| Crystal | Symmetry | Theory | Result | measured |
|---|---|---|---|---|
| manganese aluminum boride MAB phase | - | PBEsol | bulk modulus B 240 GPa | - |
| LiNbO3-type zinc metatitanate | - | AMSET without the carriers' screening of phonons (r2SCAN's bands fitted to HSE06's, with spin-orbit coupling) | AMSET hole drift mobility at T = 300 K 10 cm²/Vs; AMSET-calculated p-type power factor maximized over carrier concentration at 300 K 5.8 μW/(cm K²); thermoelectric power from AMSET for 10¹⁹ holes/cm³ at 300 K 416 uV/K; p-type zT_max at 300 K for an assumed κ_lat 0.17; μh (AMSET, 300 K, second-best axis) 12 cm²/Vs; inverse hole lifetime due to polar phonons in the impurity-free crystal at 300 K 62.8 per ps | - |
| tetragonal Cd₃Hg₂SeS₄ | I4̄m2, no. 119 | a photodiode's simulation (drift-diffusion, with HSE06's gap and carriers and r2SCAN+rVV10's spectrum) | PD bandwidth 12.57 GHz; bandwidth-efficiency product (BEP) 11.32 GHz; J_sat 3118.5 A/cm²; QE at 940 nm 90 % | - |
| YMg2In3 | Pmmm | PBEsol | ρ 5.75 g/cm3; formation energy ΔEcp relative to the most competing phases 92 meV per atom; D(EF) 0.52 per eV per atom | - |
| rosiaite (lead metaantimonate) | - | DD-r2SCANH with spin-orbit coupling | calculated Eg 4.18 eV | optical gap = 3.54 eV (taking the edge as indirect, at an unstated temperature, by diffuse reflectance, on a powder) |
| DyCu4Zn2 | I4/mmm | r2SCAN | cell volume per atom 14.3 A^3/atom | - |
| FePd2 | I41/amd | G₀W₀@PBEsol | electron lifetime at 2 eV (G0W0 on PBEsol) 2.2 fs; hot-electron inelastic scattering length at 2 eV by G0W0 starting from PBEsol 1.9 nm; hot-electron inelastic scattering length at 5 eV by G0W0 starting from PBEsol 1.5 nm; hole lifetime at 2 eV (G0W0 on PBEsol) 3.3 fs; PBEsol+G₀W₀ inelastic mean free path (IMFP) of 2 eV holes 0.7 nm; majority/minority spin ratio of the hot-electron mean free path at 2 eV from one-shot GW on top of PBEsol 11.7 | - |
| hexagonal BaBi₂O₇B₂ | P6₃/m, no. 176 | r2SCAN+rVV10 | calculated Eg 3.08 eV | - |